crystal  symmetry  system  observed  theory  remark  magnetic moment [μB per atom]
AlMn$_{2}$B$_{2}$ MAB phase  -  +2% strain along [100], no Poisson relaxation  -  LDA  -  0.1
AuAg$_{2}$MnS$_{4}$  I$\bar{4}$2m, No. 121  +1% biaxial (001) strain at constant perpendicular cell length  -  r2SCAN  -  0.3
Ru3Mo3N4  P4mm  -  -  PBEsol  -  0.0
ReCsCl$_{6}$  R$\bar{3}$, No. 148  -  -  r2SCAN+SOC  -  0.2
PbGaFe  F$\bar{4}$3m, No. 216  -  -  r2SCAN-L  not the ground state  0.7
CoCrF6  R-3  on the lattice of CoWF6  -  HSE06  -  0.6
BiOsBa$_{2}$O$_{6}$  R$\bar{3}$, No. 148  +1.5% strain along [1$\bar{1}$00], no Poisson relaxation  -  HSE06  not the ground state  0.3
monoclinic HfMoSe4  C2/m, #12  -  -  rVV10  -  0.1
InCu$_{4}$Mn  F$\bar{4}$3m, No. 216  uniaxially strained by +2% along [110]  -  SCAN+rVV10  -  0.7
Cd$_{2}$Co$_{3}$B$_{2}$  Cmmm, No. 65  -  -  HSEsol  -  0.6
L10 MnIr  -  uniaxially strained by +2.25% along [001]  -  r2SCAN  -  0.0
MgTaCo2  P4/mmm  -0.8% biaxial strain in the (001) plane  -  r2SCAN  -  0.3
Ru$_{2}$TiZrN$_{4}$  Pmmm, No. 47  -  -  MVS  -  0.2
CoZn$_{2}$MnSe$_{4}$  P$\bar{4}$2m, No. 111  uniaxially strained by -0.75% along [001]  -  AM05  -  0.9
antiperovskite Mn3HgN  Pm-3m  -  -  LDA  not the ground state  0.8
Co$_{2}$YSiAs  I4mm, No. 107  -  -  HISS  -  0.3
MnSbO$_{2}$I  P2$_{1}$/m, No. 11  -  -  PBEsol+SOC  not the ground state  1.0
CoRuZrSc  F$\bar{4}$3m, No. 216  fixed ScZrRuIr cell  -  MS-B86bl  -  0.1
PbCo$_{2}$Fe  Fm$\bar{3}$m, No. 225  -  -  TM  -  1.5
AuCo$_{4}$Ti  F$\bar{4}$3m, No. 216  -  -  r2SCAN+rVV10  doubtful  1.0
VTl$_{2}$F$_{6}$  Fm$\bar{3}$m, No. 225  -  -  r2SCAN  -  0.1
Mg3Mn2HgSe6  P3m1  -  -  r2SCAN+rVV10  not the ground state  0.8
Co$_{2}$PtTi$_{3}$  P4/mmm, No. 123  -  -  BLYP  -  0.2
InRhMn$_{2}$  F$\bar{4}$3m, No. 216  fixed Mn$_{2}$CoIn cell  -  r2SCAN  -  2.0
Al$_{4}$Co$_{5}$Ge  P4/mmm, No. 123  -  -  PBEsol  -  0.1
FeCo2Ga  Fm-3m  -  saturation moment per atom = 1.26 μB  TPSS  -  1.3
chi-Co$_{3}$W  -  -  -  HSE06  -  0.6
NiCuBa$_{2}$O$_{4}$  C2/m, No. 12  -3% biaxial (001) strain at constant perpendicular cell length  -  r2SCAN  -  0.1
TiLaBN  P4/nmm, No. 129  -  -  LDA  -  0.0
ZrMo$_{2}$S$_{3}$Te$_{3}$  P3m1, No. 156  fixed Hf$_{2}$ZrS$_{3}$Te$_{3}$ cell  -  HSE06  -  0.2
HfRuCoZn  F-43m  on the lattice of HfRuCoAl  -  HSEsol  -  0.2
Cu$_{3}$Rh$_{2}$  I4/mmm, No. 139  under 16 GPa  -  rev-vdW-DF2+SOC  doubtful  0.1